Computed values

Ta₄Cu₂Ni (Cmmm) was studied in HSEsol, where its average DOS within approximately ±0.4 eV of the Fermi level equals 0.657 states/eV per atom, its largest normal-mode wavenumber at the simulation cell's Brillouin-zone center equals 313.7 cm-1 and its E_mix (ref. Ta₄Cu₃ and Ta₄Ni₃, both P6/mmm) equals 23.16 meV per atom.
Within vdW-DF, gray antimony (Sb) (remark: doubtful) is found to have an average DOS within approximately ±0.4 eV of the Fermi level of 0.142 states/eV per atom.
TaNbRh₄Al₆ (I4/mmm) was studied in r2SCAN+rVV10, where its average DOS within approximately ±0.4 eV of the Fermi level equals 0.342 states/eV per atom.
Y₂Ni₈SnGe (Immm) was studied in BLYP, where its average DOS within approximately ±0.4 eV of the Fermi level equals 0.721 states/eV per atom.
La2Ni2O3N (Fmmm) was studied in r2SCAN, where its average DOS within approximately ±0.4 eV of the Fermi level equals 0.288 states/eV per atom, its near-E_F spin polarization equals -24.93 %, its largest normal-mode wavenumber at the simulation cell's Brillouin-zone center equals 598.8 cm-1 and its highest spin moment of any atom equals 0.700 Bohr magnetons.
Within r2SCAN+rVV10, NbNi₃ (Fmmm) is found to have an average DOS within approximately ±0.4 eV of the Fermi level of 0.482 states/eV per atom.
Within v2-sregTM, CaNi₄O₈ (R-3m) (uniaxial strain ε = -1.5% along [0001]) is found to have an average DOS within approximately ±0.4 eV of the Fermi level of 0.431 states/eV per atom, a near-E_F spin polarization of 28.75 % and a highest spin moment of any atom of 1.531 Bohr magnetons.
SnPbC₂Si₈ (P1) was studied in PBEsol, where its average DOS within approximately ±0.4 eV of the Fermi level equals 0.176 states/eV per atom and its largest normal-mode wavenumber at the simulation cell's Brillouin-zone center equals 785.1 cm-1.
V2Co (I4/mcm) was studied in r2SCAN, where its average DOS within approximately ±0.4 eV of the Fermi level equals 1.094 states/eV per atom.
Ta₃NbS₈ (R-3m) (in the Ta₃NbSe₈ lattice) was studied in LDA, where its average DOS within approximately ±0.4 eV of the Fermi level equals 0.549 states/eV per atom.
TiW₃S₅Te₃ (P3m1) was studied in rVV10, where its average DOS within approximately ±0.4 eV of the Fermi level equals 0.303 states/eV per atom, its Voigt–Reuss–Hill shear modulus equals 26.94 GPa, its E_Hill equals 68.29 GPa, its elastic modulus C11 equals 143.5 GPa, its elastic modulus C12 equals 47.13 GPa and its elastic modulus C13 equals 13.83 GPa.
Within BLYP, FePb₂ (Fmmm) is found to have an average DOS within approximately ±0.4 eV of the Fermi level of 1.000 states/eV per atom and a highest spin moment of any atom of 2.666 Bohr magnetons.
Ga7AlN5As3 (P3m1) was studied in SOGGA, where its average DOS within approximately ±0.4 eV of the Fermi level equals 0.099 states/eV per atom.
Within LDA, MgRuO₄ (Pnc2) (under biaxial strain of +0.8% in the (001) plane) is found to have an average DOS within approximately ±0.4 eV of the Fermi level of 0.600 states/eV per atom, a total energy per atom referenced to zero strain of 0.810 meV per atom and a mean in-plane normal stress in the tension-positive convention of 2.004 GPa.
Within WC, MoIr₅ (P2/m) is found to have an average DOS within approximately ±0.4 eV of the Fermi level of 0.708 states/eV per atom.
Within r2SCAN, strontium disilicide (P6₃/mmc) is found to have an average DOS within approximately ±0.4 eV of the Fermi level of 0.264 states/eV per atom, an isotropically averaged Drude plasma energy of 4.162 eV, an intraband plasma energy for polarisation parallel to the basal plane of 4.334 eV, an unscreened plasma frequency along c of 3.796 eV, a ρ × λ (directional average) of 22.62 10⁻¹⁶ Ω m² and a product of resistivity and electron mean free path in the ab plane of 21.23 10⁻¹⁶ Ω m².
SrMgAg₂In₂ (C2/m) was studied in HSE06, where its average DOS within approximately ±0.4 eV of the Fermi level equals 0.358 states/eV per atom.
Co₂PdPt₅ (I4/mmm) was studied in r2SCAN, where its average DOS within approximately ±0.4 eV of the Fermi level equals 0.809 states/eV per atom, its near-E_F spin polarization equals -22.33 %, its largest normal-mode wavenumber at the simulation cell's Brillouin-zone center equals 236.4 cm-1 and its highest spin moment of any atom equals 2.278 Bohr magnetons.
Within PBEsol, SrCa3Pb6Ga2 (R3m) (remark: doubtful) is found to have an average DOS within approximately ±0.4 eV of the Fermi level of 0.513 states/eV per atom.
Within r2SCAN, Zr₂P (P4/nmm) is found to have an average DOS within approximately ±0.4 eV of the Fermi level of 0.545 states/eV per atom and a largest normal-mode wavenumber at the simulation cell's Brillouin-zone center of 328.3 cm-1.
Within OFR2, CoNi3 (C2/m) is found to have an average DOS within approximately ±0.4 eV of the Fermi level of 1.195 states/eV per atom, a near-E_F spin polarization of -68.01 % and a highest spin moment of any atom of 1.719 Bohr magnetons. Measurements on CoNi3 (alloy, Fm-3m) find an ordered moment of 1.9 μB (for Co, neutron diffuse scattering).
Within r2SCAN, TaTi3Co2 (Fmm2) is found to have an average DOS within approximately ±0.4 eV of the Fermi level of 1.205 states/eV per atom, a largest normal-mode wavenumber at the simulation cell's Brillouin-zone center of 298.4 cm-1 and an E_mix (ref. Ta₂Co and Ti₂Co, both I4/mcm) of 22.80 meV per atom.
Zr₃Zn₂In (P4/mmm) was studied in r2SCAN, where its average DOS within approximately ±0.4 eV of the Fermi level equals 0.781 states/eV per atom.
Within r2SCAN+rVV10+SOC, Nb₄TeS (Imma) is found to have an average DOS within approximately ±0.4 eV of the Fermi level of 0.585 states/eV per atom and an E_mix (ref. Nb₂Te and Nb₂S, both P4/nmm) of -2.153 meV per atom.